TaNbS₅ (space group No. 129) / MACE-MPA-0 (machine-learned potential) (remark: doubtful: it relaxed to a cell whose proportions differ from the given one's by over 8%) / lowest ω_opt(Γ) (< 0 if imaginary) -61.31 cm^-1
K₃BiAs₆Se₁₂ (space group No. 147), under uniaxial strain of -1% in the [1-100] direction / DFT (PBEsol) / volume per atom 28 Å^3/atom
Mo₂Ga₂C (space group No. 194) / PBEsol+DMFT / maximum long-time d-shell magnetic moment in the paramagnetic phase 0.093 Bohr magnetons / max. d-shell μ_inst 1.739 Bohr magnetons / mass enhancement m*/m 1.091
Ti₂Cu₆B (space group No. 225), fixed Ti₂Ir₆B cell / DFT (r2SCAN) / magnetic moment per atom 0.4 Bohr magnetons per atom
PtNi (space group No. 59) / DFT (PBEsol) / formation enthalpy 0.0 eV/atom [measured: PtNi (P4/mmm): formation enthalpy -19 kJ/mol (298 K, calorimetry)]
GaBiSe₂Te (space group No. 156) / r²SCAN+D3(BJ) / average DOS within approximately ±0.2 eV of the Fermi level 0.052 states/eV per atom
Ru₃Pt₂Ag (space group No. 8) / DFT (r2SCAN) / length of lattice vector a 14.36 Å / lattice constant b 2.724 Å / c-axis length 4.788 Å / D_calc 15.06 g cm⁻³ / mean NN distance 2.640 Å / conventional unit-cell parameter β 109.4 °
Pt₂NiPdO₈ (space group No. 2) / rVV10 (remark: doubtful) / electron band mass 1.79 m0
alpha-tungsten hexachloride, at a pressure of 3 GPa / HSE06+D3 / length of lattice vector a 5.863 Å / c-axis length 16.12 Å / D_calc 4.115 g cm⁻³ / mean NN distance 2.269 Å / smallest first-neighbour distance of chlorine 2.269 Å / longest Cl bond length in the first coordination shell 2.269 Å [measured: WCl6 (R-3) at ambient pressure: density 3.52 g/cm³ (288 to 298 K); WCl6 (α, R-3) at ambient pressure: a = 6.1, c = 16.71 Å]
silver arsenate (space group No. 161), +1% strain along the [11-20] axis, no transverse cell relaxation / GW (G0W0 from HSE06) / calculated band gap 1.8 eV [measured: unstrained Ag3AsO4 (P-43n): band gap 1.6 eV (powder)]
YGaBr6 (space group Fm-3m) / DFT (LDA) / Voigt–Reuss–Hill shear modulus 17.74 GPa / Hill-averaged Young's modulus 46.10 GPa / single-crystal elastic constant C11 88.27 GPa / single-crystal elastic constant C12 13.35 GPa / single-crystal elastic constant C44 10.19 GPa
CaK₂Se₂ (space group No. 164) / DFT (PBEsol) / electron band mass 0.25 m0
LaLuS₃ (space group No. 62) / DFT (PBEsol) / formation enthalpy -2.2 eV/atom
C₁₀H₂₄Cu₂N₄O₈ (space group No. 2), at a pressure of 4 GPa / LDA+U (remark: not the ground state) / max. atomic spin moment ms 0.606 Bohr magnetons
Nb₄Pt₃Rh (space group No. 47) / DFT (r2SCAN) / average DOS within approximately ±0.2 eV of the Fermi level 0.612 states/eV per atom
ordered Mg₀.₇₅Cd₀.₂₅O (space group No. 166) / DFT (PBEsol) / electron band mass 0.36 m0